Volume: calculated and measured

C3H10Cl2N2O4 (P-1)
- calculated, rVV10: 9.59 Å³/atom
- calculated, HSE06+D3(BJ): 9.764 Å³/atom
- calculated, r²SCAN+rVV10: 9.4 Å³/atom
- experiment: 9.76 Å³/atom (100 K, diffraction)

cubic Laves phase HfNi2
- calculated, DFT-PBE: 13.85 Å³/atom
- calculated, DFT-PBEsol: 13.3 Å³/atom
- calculated, DFT (LDA): 12.87 Å³/atom
- experiment: 13.72 Å³/atom (diffraction)

Rb3CoO2 (Pnma)
- calculated, DFT-r2SCAN: 24.29 Å³/atom
- experiment: 24.55 Å³/atom (diffraction)

Na(CH4ON2)Cl·H2O (C2)
- calculated, r²SCAN+rVV10: 10.69 Å³/atom
- experiment: 11.33 Å³/atom (293 K, diffraction)